Computed values

Bi2O2Se (I4/mmm), at 7.5 GPa | OFR2 | average volume per atom: 17.0 Å³ per atom [measured: Bi2O2Se (I4/mmm) at ambient pressure: volume = 18.49 Å³/atom (diffraction)]
AlNbO$_{4}$ (P2$_{1}$2$_{1}$2) | LDA | average volume per atom: 10.1 Å³ per atom